Th2N2Te (I4/mmm): theory against experiment

Density
- calculated, PBE: 9.27 g/cm³
- calculated, HSEsol: 9.63 g/cm³
- calculated, rev-vdW-DF2: 9.44 g/cm³
- calculated, r2SCAN: 9.28 g/cm³
- calculated, optB86b-vdW: 9.46 g/cm³
- calculated, r2SCANh: 9.3 g/cm³
- calculated, r2SCAN+rVV10: 9.42 g/cm³
- calculated, HSE06: 9.38 g/cm³
- expt.: 9.44 g/cm³ ((Na0.25Bi0.75)2O2Cl type, X-ray density)

Lattice constant c
- calculated, r2SCAN: 13.18 Å
- expt.: 13.014 Å (U2N2Sb type, X-ray diffraction)

Lattice constant a
- calculated, r2SCAN: 4.103 Å
- expt.: 4.094 Å (diffraction)

Volume
- calculated, r2SCAN+rVV10: 21.86 Å³/atom
- calculated, HSEsol: 21.38 Å³/atom
- calculated, HSE06: 21.93 Å³/atom
- calculated, the RPA on the volume (on r2SCAN's orbitals): 21.98 Å³/atom
- calculated, r2SCAN: 22.19 Å³/atom
- calculated, r2SCANh: 22.13 Å³/atom
- calculated, PBE: 22.19 Å³/atom
- calculated, rev-vdW-DF2: 21.79 Å³/atom
- calculated, SevenNet-0+D3(BJ) (machine-learned potential): 21.45 Å³/atom
- calculated, PBEsol: 21.28 Å³/atom
- calculated, LDA: 20.97 Å³/atom
- calculated, optB86b-vdW: 21.75 Å³/atom
- expt.: 21.81 Å³/atom (diffraction)